DFT-PBE run on body-centered cubic tantalum metal, (110) slab, film 13.9 angstroms in thickness finished: workfunction = 4.74 eV; vs expt.: work function = 4.8 eV (bcc, (110) face)
DFT-PBE run on intermetallic TaWMo, slab cut parallel to the (010) plane, film thickness ~14 Å, plane indexed on the ordered lattice, Ti replacing the outermost Mo atoms finished: computed VBM–CBM gap = 0.00 eV